First-principles data

* monoclinic indium aluminum phosphide (In$_2$AlP$_3$) (C2/m), (001)-plane biaxial strain: +2.25%: SCAN+rVV10 electronic DOS in a window of about ±0.2 eV centered on the Fermi energy 0.304 states/eV per atom, E$_{strained}$ − E$_{unstrained}$ 6.791 meV/atom, mean in-plane stress σ$_∥$ (positive = tensile) 2.318 GPa
* monoclinic molybdenum titanium telluride (MoTiTe$_4$) (P2/m): r²SCAN+rVV10 (remark: doubtful: a missing or small moment may come from starting with too little spin, or none) mean atomic volume 26 A^3/atom
* tetragonal LuVNO (P4/mmm): DFT-HSE06 lattice parameter a 3.254 Å, cell parameter along the c axis 4.481 Å, mass per unit volume 8.959 g/cm^3, mean NN distance 2.240 Å
* cubic Pd$_3$Al$_7$ intermetallic (Im$\bar{3}$m): DFT-PBEsol (remark: doubtful) electronic DOS in a window of about ±0.4 eV centered on the Fermi energy 0.258 states/eV per atom
* Al4GaSb5 (I-4): vdW-DF3-opt1 m$_h$* (harmonic average over directions) 0.136 mₑ
* tetragonal InAlAsSb (P4/mmm): DFT-PBEsol formation energy from the elements 0.0 eV/atom
* chalcopyrite MgSiAs2 (I-42d), -4.5% biaxial strain in the (100) plane: DFT-HSE06 calculated min. direct gap 1.509 eV, median energy of optical transitions 5.181 eV, E$_{strained}$ − E$_{unstrained}$ 31.99 meV/atom, mean in-plane stress σ$_∥$ (positive = tensile) -5.078 GPa [measured: unstrained MgSiAs2 (I-42d): band gap 1.83 eV]
* tetragonal Fe$_2$Ni$_9$Pb intermetallic (P4/mmm): DFT-r2SCAN elastic tensor component C$_{13}$ 147.4 GPa, elastic tensor component C$_{33}$ 256.6 GPa, elastic tensor component C$_{44}$ 104.7 GPa, largest atomic spin magnetic moment 3.247 Bohr magnetons, Voigt-Reuss-Hill Poisson ratio ν$_{VRH}$ 0.301, longitudinal wave speed c$_L$ in a polycrystal 5.506 km/s
* Au7Co (Fm-3m): HSE03 (remark: not the ground state) net magnetization 0.3 μ_B/atom
* orthorhombic Pb$_2$Cd$_2$S$_3$Te (Amm2): DFT-PBEsol calculated min. direct gap 0.939 eV
* Hf2PtS2Se4 (Cm), -2% uniaxial strain along [001]: rev-vdW-DF2 mean atomic volume 23 A^3/atom
* Nb5Ir4Pd (P4/mmm), +1% uniaxial strain along [001]: DFT-r2SCAN mean atomic volume 16 A^3/atom
* hexagonal Hf$_3$Pd$_2$In$_3$ intermetallic (P$\bar{6}$2m): DFT-HSE06 mean atomic volume 20 A^3/atom
* tetragonal calcium cobalt germanide (CaCoGe) (P4/nmm): PBEsol+DMFT largest long-lived d-shell local moment in the paramagnetic state 0.231 Bohr magnetons, largest instantaneous d-electron local moment 1.407 Bohr magnetons, mass enhancement m*/m 1.277
* cubic yttrium gallium bromide (YGaBr$_6$) (Fm$\bar{3}$m): DFT-PBEsol Voigt-Reuss-Hill Poisson ratio ν$_{VRH}$ 0.293, longitudinal wave speed c$_L$ in a polycrystal 3.971 km/s, transverse acoustic velocity v$_T$ in polycrystalline form 2.147 km/s, Debye temperature from elastic constants 214.8 K
* monoclinic In$_3$GaSe$_3$S (Cm), (100)-plane biaxial strain: -2%: HSE06+D3 lattice parameter a 17.23 Å, lattice constant b 3.835 Å, cell parameter along the c axis 6.659 Å, mass per unit volume 5.196 g/cm^3, mean NN distance 2.507 Å, minimum first-shell distance around Se 2.440 Å
* tetragonal Sr$_3$AsClBr$_2$ (P4/mmm), (001)-plane biaxial strain: +0.5%: LAK m$_h$* (harmonic average over directions) 0.453 mₑ, E$_{strained}$ − E$_{unstrained}$ 0.336 meV/atom, mean in-plane stress σ$_∥$ (positive = tensile) 0.454 GPa
* C12H14MnN4O14 (P-1), at 0.5 GPa: PBEsol+DMFT calculated band-gap energy 1.0 eV
* hexagonal Pd$_3$Pt intermetallic (P6$_3$/mmc): PET-OMat-S (machine-learned potential) mean atomic volume 15 A^3/atom
* orthorhombic Nb$_3$SeS (Cmcm): DFT (LDA) (remark: doubtful: it includes the strain energy of another functional's geometry) formation energy from the elements -0.8 eV/atom
* monoclinic Na$_2$YAsO$_4$ (P2/m): MACE-MPA-0 (machine-learned potential) B$_0$ 87 GPa
* trigonal V$_3$Se$_2$Te$_4$ (P3m1), FM spin arrangement: MGGAC electronic DOS in a window of about ±0.2 eV centered on the Fermi energy 0.213 states/eV per atom, degree of spin polarisation around E$_F$ 45.67 %, largest atomic spin magnetic moment 1.358 Bohr magnetons
* Au2MgSiS3Se (Cm): DFT-PBEsol mean atomic volume 21 A^3/atom
* IrTeBr (R3m): rVV10 m$_h$* (harmonic average over directions) 1.090 mₑ
* B2Al5As4Sb3 (R3m): OFR2 (remark: doubtful: it includes the strain energy of another functional's geometry) formation energy from the elements -0.1 eV/atom
* tetragonal strontium magnesium phosphide (SrMg$_2$P$_2$) (I4/mmm): DFT (LDA) (remark: doubtful: it includes the strain energy of another functional's geometry) formation energy from the elements -0.9 eV/atom
* tetragonal Pb$_2$SSe (P4mm): r²SCAN+rVV10 m$_e$* 0.19 mₑ
* tetragonal Cu$_4$AgAl$_5$ intermetallic (P4/mmm), -2.4% axial strain in the [110] direction: DFT-PBEsol mean atomic volume 14 A^3/atom
* hexagonal Hf$_4$Si$_2$AsS (P$\bar{6}$m2): MACE-MPA-0 (machine-learned potential) B$_0$ 114 GPa
* trigonal In$_3$As$_2$Sb (P$\bar{3}$m1), +2.4% axial strain in the [0001] direction: WC calculated band-gap energy 0.0 eV
* triclinic C$_4$H$_5$N$_3$O$_2$ (P1), +3% [100] uniaxial strain, lateral dimensions fixed: rVV10 m$_h$* (harmonic average over directions) 1.582 mₑ
* trigonal ZrSe$_2$O$_6$ (P$\bar{3}$m1): DFT-r2SCAN (remark: doubtful: it includes the strain energy of another functional's geometry) formation energy from the elements -1.8 eV/atom [measured: ZrSe2O6 (phase not stated): formation enthalpy -1609.5 kJ/mol (298.15 K, HF solution calorimetry)]